Benchmark for C6H16N6NiS2 (P-1)

### Volume
| source | value | notes |
|---|---|---|
| expt. | 9.62 Å³/atom | 180 K, diffraction |
| r²SCAN+rVV10 | 9.1 Å³/atom | calculated |